DFT results

AgCrSe2 (silver chromium diselenide) in #160 by HSE → theoretical least direct gap 1.93 eV [experimental value: AgCrSe2 (R3m): smallest direct gap 0.84 eV (film, 100 nm, optical absorption edge)]
NaLiO2 in #194 by r²SCAN → theoretical least direct gap 2.27 eV
ThMg2C2 in #164 by HSE06+D3 → theoretical least direct gap 1.55 eV, theoretical band gap with spin-orbit coupling 1.43 eV, density 6.73 g/cm³, energy above competing phases 76 meV/atom
CuHgSI in #26 by HSE → theoretical least direct gap 1.65 eV
MoO3·2H2O in #4 by HSE → theoretical least direct gap 4.50 eV
NbCl5 (niobium(V) chloride) in #12 by HSE → theoretical least direct gap 3.32 eV
ZnNH (zinc imide) in #129 by rev-vdW-DF2 → theoretical least direct gap 1.08 eV
Li2MgSnTe4 in I-42m by r²SCAN+rVV10 → theoretical least direct gap 1.38 eV
ThMg2Ge2 in P-3m1 by HSE → theoretical least direct gap 0.57 eV
Ac3GaO6 in #14 by r²SCAN → theoretical least direct gap 4.41 eV
BeAs2 in #20 by HSE → theoretical least direct gap 2.06 eV
Mn4Se3S in #25 by HSE → theoretical least direct gap 2.06 eV